Calculations on tetragonal GeSi₇ in P4̄m2 with vdW-DF-cx yield a volume of 21 Å³/atom.

With r2SCAN meta-GGA, we obtain for tetragonal BaRu₂AsP in I4mm a lattice constant a of 4.090 Å, a lattice constant c of 12.37 Å, a density of 7.148 g/cm³ and a mean distance to the nearest neighbour of 2.559 Å.

With r2SCAN meta-GGA, we obtain for trigonal Ga₃B₂SbN₃As₃ in P31m (at p = 4.5 GPa) a lattice constant a of 5.988 Å, a lattice constant c of 5.538 Å, a density of 5.982 g/cm³, a mean distance to the nearest neighbour of 1.895 Å, a shortest distance from N to its first shell of neighbours of 1.515 Å and a longest distance from N to its first shell of neighbours of 2.314 Å.

With LAK, we obtain for hexagonal NbMo₃S₄Se₄ in P6̄m2 (remark: doubtful: it includes the strain energy of another functional's geometry) a formation energy of -0.8 eV/atom.

Calculations on orthorhombic aluminum orthoarsenate in C222₁ with HSE06 hybrid DFT yield a volume of 16 Å³/atom. As measured, AlAsO4 (P3121) has a volume of 13.61 Å³/atom (173 K, diffraction).

With rVV10, we obtain for monoclinic C₁₂Cl₈N₄Se₂ in C2/m (remark: without LO-TO splitting) a highest zone-center phonon of 1477 cm-1.

Calculations on CeLu2In3 in P4/mmm with PET-OMat-S (machine-learned potential) yield a lowest optical phonon at the zone centre (negative if imaginary) of 53.79 cm⁻¹.

With PBEsol+D3(BJ), we obtain for trigonal Mg₂Al₂Se₅ in P3̄m1 (at p = 3 GPa) a calculated smallest direct gap of 1.415 eV.

Calculations on Co3RuNi4Si4 in P-1 (-1% biaxial strain in the (100) plane) with r2SCAN meta-GGA yield a volume of 11 Å³/atom.

With r2SCAN meta-GGA, we obtain for TiNi2Si6 in Immm (-1% biaxial strain in the (010) plane) a density of states within about 0.2 eV of the Fermi level of 0.387 states/eV per atom, an energy relative to the unstrained cell of 1.827 meV/atom and a mean in-plane stress, positive in tension of -2.148 GPa.

Calculations on rhombohedral FeCoNi₅ in R3m with PET-OMat-S (machine-learned potential) yield a shear modulus (Hill average) of 91.49 GPa, a Young's modulus (Hill average) of 233.6 GPa, an elastic constant C11 of 322.8 GPa, an elastic constant C12 of 120.4 GPa, an elastic constant C13 of 81.43 GPa and an elastic constant C33 of 356.2 GPa.

Calculations on monoclinic C₁₄H₈O₂ in P2₁/c with PET-OMat-S+D3(BJ) (machine-learned potential) (remark: doubtful: it relaxed to a cell whose proportions differ from the given one's by over 8%) yield a volume of 9 Å³/atom. In the lab, it shows a volume of 10.00 Å³/atom (296 K, diffraction).

Calculations on triclinic TeSe₃O in P1 ((001)-plane biaxial strain: +1.5%) with DFT (PBEsol) yield a lattice constant a of 4.121 Å, a lattice constant b of 6.334 Å, a lattice constant c of 9.705 Å, a density of 5.162 g/cm³, a mean distance to the nearest neighbour of 2.237 Å and a shortest distance from Se to its first shell of neighbours of 2.329 Å.

Calculations on hexagonal zinc monoxide in P6₃mc with MACE-MPA-0 (machine-learned potential) yield a volume of 12 Å³/atom.

Calculations on rhombohedral B₂Al₅P₇ in R3m (at p = 2 GPa) with r2SCAN meta-GGA yield a change in volume of -1.930 %.

Calculations on hexagonal PdCu₅ in P6̄2m with PET-MAD-S 1.6 (machine-learned potential) yield a shear modulus (Hill average) of 51.77 GPa, a Young's modulus (Hill average) of 137.5 GPa, an elastic constant C11 of 207.7 GPa, an elastic constant C12 of 112.1 GPa, an elastic constant C13 of 80.80 GPa and an elastic constant C33 of 236.6 GPa.

Calculations on orthorhombic RhCo₃Ag₂ in Amm2 with r2SCAN+rVV10 (remark: doubtful: it includes the strain energy of another functional's geometry) yield a formation energy of 0.3 eV/atom.

Calculations on hexagonal TiIr₃SiGe in P6̄m2 with r2SCAN meta-GGA yield a density of 13.96 g/cm³, a mean distance to the nearest neighbour of 2.550 Å, a lattice constant a of 4.259 Å, a lattice constant c of 5.490 Å and a mean distance from the Ir site to its first shell of neighbours of 2.778 Å.

With DD-r2SCANH+SOC, we obtain for CGa4F6O in R3m (at 1 GPa) a calculated smallest direct gap of 5.887 eV.

Calculations on Hf3ZrN4 in Pm-3m with DFT (PBEsol) yield a volume of 11 Å³/atom.

Calculations on tetragonal SbGaO₂S in P4mm with DFT-LDA yield a formation energy of -1.4 eV/atom.

Calculations on Mn3CdO4 in Pmmm with r2SCAN meta-GGA (remark: not the ground state) yield a formation energy of -1.7 eV/atom.

With rev-vdW-DF2, we obtain for monoclinic elemental selenium in P2₁ (remark: doubtful) a volume of 27 Å³/atom. When Se (P21/c) is measured, the volume is 30.28 Å³/atom (diffraction).

Calculations on orthorhombic NaAgSe in Cmme with N12 yield a calculated band gap of 1.8 eV.

With MACE-MPA-0 (machine-learned potential), we obtain for Sm3InO in Pm-3m a shear modulus (Hill average) of 45.01 GPa, a Young's modulus (Hill average) of 113.3 GPa, an elastic constant C11 of 137.6 GPa, an elastic constant C12 of 48.29 GPa, an elastic constant C44 of 45.26 GPa and a Poisson's ratio (Hill average) of 0.258.

Calculations on monoclinic Zn₃Sn₃S₄Se₂ in C2/m with HSE06 hybrid DFT yield a calculated band gap of 0.0 eV.

With DFT (PBEsol), we obtain for orthorhombic vanadium(II) sulfide in Cmcm (at the lattice parameters of VSe) a mean distance to the nearest neighbour of 2.533 Å and a mean distance from the S site to its 6 nearest neighbours of 2.565 Å.

With PET-OMat-S (machine-learned potential), we obtain for Ta2Mo8AlNi in P-1 a volume of 16 Å³/atom.

Calculations on cubic Cs₃PoF in Pm3̄m with DFT (PBEsol) yield a lowest optical phonon at the zone centre (negative if imaginary) of 34.83 cm⁻¹, a mean electronic relative permittivity of 4.566, a long-wavelength refractive index (mean over directions) of 2.137 and a birefringence (extraordinary less ordinary index) of 0.000.

Calculations on monoclinic Zr₂Ta₄Mo₂Si₃Ge in C2 with r2SCAN meta-GGA yield a volume of 17 Å³/atom.

With HSE06 hybrid DFT, we obtain for orthorhombic PdAgCuSe₄ in Imma a density of states within about 0.4 eV of the Fermi level of 0.313 states/eV per atom.

With DFT (PBEsol), we obtain for rhombohedral In₂Ga₅P₇ in R3m (+1.5% strain applied along the [0001] axis) an electron effective mass of 0.09 m_e.